1. orthorhombic CoFeO3 (Pna2_1): r²SCAN maximum local moment m_max 3.64 μ_B, μ0M 0.00 T, magnetic energy difference ΔE = E_other − EFM (lowest-energy other order) -291 meV per magnetic atom
2. KLu2SbTe2 (P-3m1): r²SCAN net magnetization 0.0 μ_B/atom
3. cubic MoAl4 (Im-3m): r²SCAN computed smallest valence-to-conduction band separation at the same k-point 0.21 eV
4. α-CsCl (Pm-3m): r²SCAN0 computed VBM–CBM gap 7.7 eV; vs measured: band gap 8.3 eV (CsCl type, mostly low-temperature values)
5. orthorhombic BeH(BH4) (I2_12_12_1): HSE computed VBM–CBM gap 6.9 eV
6. YGeAs (P3m1): r²SCAN computed VBM–CBM gap 0.0 eV
7. NiAs-type BaO (P63/mmc): DD-r²SCANH with spin-orbit coupling computed VBM–CBM gap 4.7 eV; vs measured: BaO (phase not stated): band gap 3.98 eV (2 K, direct, at X)
8. orthorhombic UNiSi (Pnma): r²SCAN cell volume per atom 17 Å^3/atom
9. elpasolite (K2NaAlF6): GGA-PBE cell volume per atom 14 Å^3/atom; vs measured: volume 13.36 Å³/atom (diffraction)
10. orthorhombic CoGeAs (Pmn2_1): r²SCAN cell volume per atom 15 Å^3/atom
11. trigonal Na2ZrF6 (P-31m): r²SCAN0 cell volume per atom 14 Å^3/atom; vs measured: Na2ZrF6 (P21/c): volume 13.34 Å³/atom (diffraction)
12. rhombohedral Rb3La2Ta3O12 (R-3m): HSE computed VBM–CBM gap 4.2 eV
13. tetragonal Li2Be5H12 (I-4): GGA-PBE formation energy per atom -0.1 eV atom⁻¹
14. CH3NCl5 (P-3m1): r²SCAN+D4 cell volume per atom 21 Å^3/atom
15. Li2MnAgP2 (P4/nmm): r²SCAN computed VBM–CBM gap 0.0 eV
16. PtGaAl (R-3m): r²SCAN formation energy per atom -0.8 eV atom⁻¹
17. orthorhombic Rb2CrCl4 (Cmce): GGA-PBE net magnetization 0.6 μ_B/atom
18. tetragonal LaTi2Si2 (I4/mmm): GGA-PBE density ρ 4.83 g/cm³, energy above the lowest-energy combination of other phases 84 meV/atom, cohesive energy of the solid 5.44 eV atom⁻¹, electronic density of states at the Fermi level N(EF) 1.14 per eV per atom
19. tetragonal MnFeIr2 (I4/mmm): r²SCAN formation energy per atom -0.3 eV atom⁻¹
20. CrZrF6 (I4/mmm): r²SCAN+U+rVV10 density ρ 3.09 g/cm³, energy above the lowest-energy combination of other phases 75 meV/atom
21. monoclinic Cr3O5 (C2/c), double counting: following, kelvin: 600: PBEsol+DMFT at 600 K smaller of the magnetic-ion shares of the valence and conduction band edge states in DMFT, taken as 0 when no gap exists or a wide band sets it 0.0 %, average long-lived magnetic moment of the Cr atoms from DMFT 2.6 μ_B
22. orthorhombic TlInBr2 (Amm2): r²SCAN computed smallest valence-to-conduction band separation at the same k-point 1.90 eV
23. Rb4Na6Cd2O7 (R-3): r²SCAN density ρ 3.57 g/cm³, cohesive energy of the solid 2.82 eV atom⁻¹
24. orthorhombic SrSiO3 (P2_12_12_1): r²SCAN high-frequency dielectric constant ε∞ (r2SCAN) 2.75
25. orthorhombic HfOI (Pmmn): r²SCAN+rVV10 cell volume per atom 23 Å^3/atom
26. trigonal CaMn2As2 (P-3m1): r²SCAN compression modulus 58 GPa
27. orthorhombic ErS2 (Pnma): r²SCAN formation energy per atom -1.8 eV atom⁻¹
28. rhombohedral MgInF3 (R-3): r²SCAN+rVV10 formation energy per atom -3.0 eV atom⁻¹
29. hexagonal NaBeP (P6_3/mmc): HSE computed smallest valence-to-conduction band separation at the same k-point 2.62 eV
30. tetragonal VMoO5 (P4/n): r²SCAN+U maximum local moment m_max 0.66 μ_B, μ0M 0.00 T, magnetic energy difference ΔE = E_other − EFM (lowest-energy other order) -13 meV per magnetic atom; vs measured: ordered moment 0.41 μB (for V, 2 K, neutron powder diffraction)
31. beta-NaGaO2: r²SCAN density ρ 3.95 g/cm³, cohesive energy of the solid 4.46 eV atom⁻¹; vs measured: density 3.91 g/cm³ (β-NaFeO2 type)
32. cubic K4CaU3O12 (Im-3m): r²SCAN density ρ 5.75 g/cm³, energy above the lowest-energy combination of other phases -19 meV/atom, cohesive energy of the solid 5.86 eV atom⁻¹